First-principles data

Crystal & Space group & System & Functional & Remark & Result & measured \\
\hline
MgCu₂O₄ & I4₁/amd & neutral Hᵢ, 28-atom cell & HSE06 & doubtful & calculated widest gap near the Fermi level 0.793 eV & - \\
CoTeBr & Cm & Cl substituting for Te, 1 in 12 & r2SCAN+rVV10 & - & calculated widest gap near the Fermi level 0.319 eV; calculated gap between filled and empty levels 0.000 eV & - \\
hexagonal Ga₂S₃ & P6₁ & - & HSE06 & - & calculated widest gap near the Fermi level 2.976 eV; calculated gap between filled and empty levels 2.976 eV & Ga2S3 (Cc): band gap = 3.2 eV \\
ordered Ge₀.₅₆₂₅Si₀.₄₃₇₅ & R3m & C_{Ge} (site 6 of 9), 1 in 27 & revPBE0 & - & calculated widest gap near the Fermi level 1.342 eV; calculated gap between filled and empty levels 1.342 eV & - \\
ordered Mg₀.₄Cd₀.₄Hg₀.₂S & P1 & Al_{Mg} (site 2 of 2), 1 in 6 & HSE06 & - & calculated widest gap near the Fermi level 2.061 eV; calculated gap between filled and empty levels 0.000 eV & - \\
In₃Al₃PAs₅ & Pm & S_{As} (site 3 of 5), 1 in 10 & HSE06 & - & calculated widest gap near the Fermi level 1.069 eV; calculated gap between filled and empty levels 0.000 eV & - \\
HfGeO4 & I41/a & Co substituting for Ge, 1 in 8 & r2SCAN+rVV10 & - & calculated widest gap near the Fermi level 2.135 eV; calculated gap between filled and empty levels 0.788 eV & - \\
ordered Cd₀.₂₅Zn₀.₇₅S₀.₇₅Te₀.₂₅ & R3m & neutral Cd_{Zn}, 32-atom cell & GW (G0W0 from r2SCAN) & - & calculated widest gap near the Fermi level 1.867 eV; calculated gap between filled and empty levels 1.867 eV & - \\
Sr4BiBr5 & C2/m & neutral Br vacancy (site 2 of 3), 30-atom cell & evGW0@r2SCAN & - & calculated widest gap near the Fermi level 1.580 eV; calculated gap between filled and empty levels 1.580 eV & - \\
ZrSn₃S₈ & P3̄m1 & Se_{S} (site 4 of 4), 1 in 24 & HSE06+D3(BJ) & - & calculated widest gap near the Fermi level 1.869 eV; calculated gap between filled and empty levels 1.869 eV & - \\
Ba2LaNbO6 & R-3 & - & HSE06 & - & calculated widest gap near the Fermi level 4.685 eV; calculated gap between filled and empty levels 4.685 eV & - \\
2H-BaNiO3 & P63/mmc & - & MN15 & - & calculated widest gap near the Fermi level 5.020 eV; calculated gap between filled and empty levels 5.020 eV & - \\
Sn3Si3N8 & C2 & Al substituting for Si (site 2 of 2), 1 in 6 & HSE06 & - & calculated widest gap near the Fermi level 2.199 eV; calculated gap between filled and empty levels 0.000 eV; net spin moment of the cell 1 μB; largest spin moment on one atom 0.147 μB & - \\
TiSnS₄ & P222₁ & neutral Va_{Ti}, 24-atom cell & HSE12 & - & calculated widest gap near the Fermi level 1.454 eV; calculated gap between filled and empty levels 1.454 eV & - \\
NbS₂F₂ & P1̄ & neutral Va_{Nb}, 30-atom cell & r2SCAN+D3(BJ) & - & calculated widest gap near the Fermi level 0.593 eV; calculated gap between filled and empty levels 0.449 eV & - \\
Bi₂S₃ & P1̄ & neutral Va_{S} (4-fold site), 30-atom cell & r2SCAN & - & calculated widest gap near the Fermi level 0.990 eV; calculated gap between filled and empty levels 0.990 eV & undoped Bi2S3 (orthorhombic, Pnma): band gap = 1.3 eV \\
post-perovskite MgGeO₃ & - & Zn_{Ge}, 1 in 6 & PBEsol & - & calculated widest gap near the Fermi level 2.443 eV; calculated gap between filled and empty levels 0.000 eV & undoped MgGeO3 (Pbca): optical gap = 5.68 eV (polycrystal, 295 K, diffuse reflectance) \\
chalcopyrite AgGaSe₂ & I4̄2d & Na_{Ag}, 1 in 10 & HISS & - & calculated widest gap near the Fermi level 2.030 eV; calculated gap between filled and empty levels 2.030 eV & undoped AgGaSe2 (I-42d): band gap = 1.83 eV (polycrystal, 10 K, photoluminescence) \\
wurtzite MgTe & P6₃mc & Ru_{Mg}, 1 in 18 & AM05 & doubtful & calculated widest gap near the Fermi level 0.634 eV & undoped MgTe (β, wurtzite, P63mc): band gap = 3.49 eV (direct) \\
GeSe2 & Fdd2 & - & DD-RSH-CAM & - & calculated widest gap near the Fermi level 2.997 eV; calculated gap between filled and empty levels 2.997 eV & GeSe2 (amorphous, glass): optical gap = 2.24 eV (approximate) \\
KMgCuS2 & P2/c & neutral Cu vacancy, 40-atom cell & HSE06 & - & calculated widest gap near the Fermi level 1.974 eV; calculated gap between filled and empty levels 1.657 eV; net spin moment of the cell 1 μB; largest spin moment on one atom 0.289 μB & - \\
Ba₂WO₅ & Pnma & Sr_{Ba} (site 1 of 2), 1 in 8 & r2SCAN+rVV10 & - & calculated widest gap near the Fermi level 3.254 eV; calculated gap between filled and empty levels 3.254 eV & undoped Ba2WO5 (Pnma): band gap = 3.9 eV (powder, UV-vis diffuse reflectance) \\
Cu₂HgSiS₂Se₂ & Fmm2 & - & HLE17 & - & calculated widest gap near the Fermi level 0.921 eV; calculated gap between filled and empty levels 0.921 eV & - \\
SrPbCdO₂Cl₂ & Cm & neutral Pb_{Cd}, 28-atom cell & HSE06 & - & calculated widest gap near the Fermi level 3.532 eV; calculated gap between filled and empty levels 3.532 eV & - \\